Calculated properties

Crystal  Space group  Case  Method  Remark  Result  lab value
GeMgN₂  R3̄m  Vac_N[0] defect, simulation box of 28 atoms  GGA-PBE  -  theoretical widest gap near the Fermi level 1.305 eV; theoretical gap between filled and empty levels 0.000 eV  GeMgN2 (Pna21): band gap 4.28 eV (film, optical transmittance)
MoS₄Ta  P6̄m2  Hᵢ[0] defect, simulation box of 24 atoms  LDA  -  density of states within about 0.4 eV of the Fermi level 0.222 states/eV per atom  -
CeH₆Pr  P4/mmm  -  GGA-PBE  doubtful  density of states within about 0.4 eV of the Fermi level 1.163 states/eV per atom; spin polarisation near the Fermi level 94.59 %  -
Ba₂CaO₉Zr₃  Amm2  -  GGA-PBE  -  density 5.428 g/cm³; mean distance to the nearest neighbour 2.199 Å; lattice constant a 4.194 Å; lattice constant b 5.944 Å; mean distance from Zr to its 6 nearest neighbours 2.110 Å  -
ordered In₀.₃₇₅Al₀.₆₂₅P  Cm  Sb_P defect (site 8 of 8), 1 out of 16  GGA-PBEsol  -  substitution energy 1.10 eV  -
Ir₂Pd  I4/mmm  -  PW91  -  density of states within about 0.4 eV of the Fermi level 1.234 states/eV per atom  -
C₅Hf₂Ta₃  C2/m  Vac_Ta[0] defect (site 2 of 2), simulation box of 30 atoms  GGA-PBEsol  -  mean outward shift of the defect site's first shell of neighbours 0.083 Å; largest shift of a host atom 0.155 Å  -
Bi₂Pt (100)  I4/mmm  t_film = 8.5 Å  GGA-PBE  -  work function 4.39 eV  -
C49-Si₂Ti (100)  -  t_film = 8.9 Å  GGA-PBE  -  mean distance to the nearest neighbour 2.485 Å; distance between the film's outermost nuclei 7.411 Å; shortest distance between two atoms 2.382 Å  -
GeIn₂Te₄  R3̄m  -  LDA  doubtful: the result may owe much to the strain of another method's geometry  density of states within about 0.2 eV of the Fermi level 0.252 states/eV per atom  -
Ge₂PbSi  R3m  -  PET-OMat-S (machine-learned potential)  -  formation energy 0.24 eV per atom  -
GaAl4As3Sb2  R3m  (11-20) surface, 6.2 Å film  HSE  -  theoretical smallest direct gap 0.807 eV  -
BaCuFSb (100)  P4/nmm  t_film = 9.0 Å  PBEsol+D3(BJ)  -  density of states within about 0.2 eV of the Fermi level 0.537 states/eV per atom  -
L12 FePd₃  -  Pd_Fe[0] defect, simulation box of 32 atoms  GGA-PBEsol  -  density of states within about 0.4 eV of the Fermi level 0.970 states/eV per atom; spin polarisation near the Fermi level -39.55 %; net spin moment of the cell 30.49 μB; largest spin moment on one atom 3.334 μB  -
BaO₆SnSrTi  Pmm2  -  MACE-MPA-0 (machine-learned potential)  doubtful: the cell and its end members may not have kept one structure  energy of mixing from Ba2TiSnO6 and Sr2TiSnO6 in the P4mm structure 3.546 meV/atom  -
Ni₃Pt₂  C2/m  -  GGA-PBE  -  shortest distance between two atoms 2.568 Å  -
FePd  R3̄m  -  EAM (force field)  -  volume 13.3 Å³ per atom  -
Co₄Sb₄TiZr₃  P4̄3m  -  GGA-PBEsol  -  hole mass (harmonic mean over directions) 1.317 m_e; shear modulus (Hill average) 84.08 GPa; Young's modulus (Hill average) 212.7 GPa; highest zone-centre vibration of the computed cell 269.9 cm⁻¹; energy of mixing from TiCoSb and ZrCoSb in the F-43m structure 12.58 meV/atom; Poisson's ratio (Hill average) 0.265  -
BiSbSe₃  R3m  two-dimensional (2D) nanosheet, 2L  PBE+D3  doubtful  ionization potential 5.33 eV  -
NTa (101̄0)  P6₃/mmc  t_film = 5.1 Å  AM05  -  density of states within about 0.2 eV of the Fermi level 0.530 states/eV per atom  -
Bi₂O₂Se (100)  I4/mmm  t_film = 7.9 Å  PET-MAD-S 1.6 (machine-learned potential)  -  surface energy 0.54 J/m²  -
SiTa₂  I4/mcm  -  LDA  -  density of states within about 0.4 eV of the Fermi level 0.592 states/eV per atom  -
Ge₂Si₃Sn (112̄0)  P3m1  hydrogen-terminated film, 4.0 Å thick  LDA  -  ionization potential 5.11 eV  -
ordered Ga₀.₅Al₀.₅N  P3m1  Zn_Al defect, 25% Zn-doped  GGA-PBEsol  -  lattice constant a 3.159 Å; lattice constant c 5.132 Å; mean distance from the doped site to its 4 nearest neighbours 1.997 Å; change in volume per atom 1.572 %  -